Simulation summary

rutile molybdenum dioxide, sheared by +2.4% between the [110] and [001] axes
functional: r²SCAN
lowest optical phonon at the zone centre (negative if imaginary): 160.0 cm⁻¹

ordered Mg0.25Zn0.75ZrRh in #107
functional: MACE-MPA-0 (machine-learned potential)
formation energy: -0.5 eV/atom

Mg3BN3 (magnesium boron nitride) in #123, (001) biaxial strain, ε = -1.5%
functional: vdW-DF-cx
volume: 10 Å³/atom
experiment: unstrained Mg3BN3 (P63/mmc): volume 12.46 Å³/atom (diffraction)

Na3InP2 in #72, (001) biaxial strain, ε = -1%
functional: r²SCAN
energy relative to the unstrained cell: 0.643 meV/atom
mean in-plane stress, positive in tension: -0.414 GPa